DFT results

At the HSE06 hybrid DFT level, C10H8N2O4S in P-1 shows a calculated least direct gap of 3.18 eV and a calculated band gap with spin-orbit coupling of 3.15 eV.

According to HSE06 hybrid DFT, C₁₁H₁₂ClFN₂O₂ in P1̄ has a calculated least direct gap of 3.92 eV and a calculated band gap with spin-orbit coupling of 3.89 eV.

At the HSE06 hybrid DFT level, ZrFeCl₆ in C2/c shows a calculated least direct gap of 3.29 eV.

At the GW (G0W0@r2SCAN) level, 1T-zirconium diselenide shows a calculated least direct gap of 2.02 eV, a quasiparticle weight at valence top of 0.75, a quasiparticle weight at conduction bottom of 0.75, a calculated band gap with spin-orbit coupling of 1.08 eV and a calculated least direct gap with spin-orbit coupling of 1.88 eV. In experiments on ZrSe2 (P-3m1), the smallest direct gap is 1.61 eV and the band gap is 1.18 eV.